ScNbO4 [I41md] by HSE06 => calculated band gap 4.2 eV; vs measured: ScNbO4 (monoclinic wolframite-type, P2/c): band gap 4.8 eV (powder, UV-vis diffuse reflectance)
Zn(NO3)2 [R-3] by HSE06+D3 => magnetic moment 0.0 μB per atom